crystal; symmetry; case; method; volume [Å³ per atom]; experimental value
cubic TiMo₃; Pm3̄n, No. 223; -; DFT (PBEsol); 15.5; -
rock-salt SrTe; Fm-3m; +0.8% biaxial strain in the (001) plane; DFT (PBEsol); 36.7; -
rhombohedral zinc germanium dinitride; R3̄m, No. 166; -1.2% biaxial strain parallel to (0001); RPBE; 10.0; unstrained ZnGeN2 (Pna21): volume 11.40 Å³/atom (diffraction)
BN; Fmm2; at 1 GPa; rev-vdW-DF2; 8.8; BN (F-43m) at ambient pressure: volume 5.91 Å³/atom (diffraction)
cubic dilithium sulfide; -; -; DFT (PBEsol); 15.1; volume 15.62 Å³/atom (diffraction)
CsAu; Pm-3m; at 4.5 GPa; CHGNet 0.3.0 (machine-learned potential); 32.8; CsAu (Pm-3m) at ambient pressure: volume 38.71 Å³/atom (diffraction)
cubic Na₃CsF₄; Pm3̄m, No. 221; -; DFT (PBEsol); 18.1; -
Na4IF3; Pm-3m; -; DFT-LDA; 18.5; -
SnSi3; P-4m2; -1.6% uniaxial strain along [100]; r2SCAN meta-GGA; 23.2; -
hcp elemental cadmium; -; under uniaxial strain of +0.8% in the [0001] direction; PET-OMat-S (machine-learned potential); 22.7; unstrained Cd (P63/mmc): volume 21.59 Å³/atom (diffraction)
ThCr2Si2-type Co₂LaSi₂; -; -; optB88-vdW; 16.3; volume 16.27 Å³/atom (diffraction)
LaRuC; P4/nmm; -; DFT (PBEsol); 18.8; -
tetragonal AlBP₂; P4̄m2, No. 115; under uniaxial strain of -2% in the [100] direction; DFT (PBEsol); 15.5; -
trigonal GaCaGeH; P3m1, No. 156; -; PET-OMAD-S (machine-learned potential); 16.9; volume 17.90 Å³/atom (diffraction)
CdO; Fm-3m; at 8 GPa; SCAN; 12.4; CdO (Fm-3m) at ambient pressure: volume 12.95 Å³/atom (diffraction)
tetragonal Al₃AsSb₂; I4̄m2, No. 119; -; PW91; 28.2; -
antifluorite dirubidium telluride; -; -; r2SCAN meta-GGA; 52.2; -
B2 PtSc; -; -; r2SCAN meta-GGA; 17.7; volume 17.48 Å³/atom (diffraction)
tetragonal W₂TaTi; P4/mmm, No. 123; -; PET-OMAD-S (machine-learned potential); 16.1; -
zinc-blende ZnO; -; at 3 GPa; DFT (PBEsol); 11.6; ZnO (P63mc) at ambient pressure: volume 11.90 Å³/atom (293 K, diffraction)
rutile SnO2; P42/mnm; -0.5% biaxial strain in the (001) plane; MACE-MPA-0 (machine-learned potential); 12.5; unstrained SnO2 (P42/mnm): volume 11.91 Å³/atom (diffraction)
tetragonal SnGeSi₄; I4̄m2, No. 119; -; PET-OMAD-S (machine-learned potential); 22.5; -
hexagonal diamond Si; P63/mmc; -; r2SCAN meta-GGA; 20.1; Si (Fd-3m): volume 20.02 Å³/atom (298 K, diffraction)
tetragonal Zn₂SSe; P4̄m2, No. 115; -; DFT-LDA; 20.2; -